DFT results

Task: estimate the mBJ result for Ga2AlN3 (space group I-4m2, #119) (at 5 GPa).
Answer: computed energy band gap 3.69 eV
Experimentally, Ga2AlN3 (alloy, P63mc) has a band gap of 4.09 eV (film, photoluminescence peak).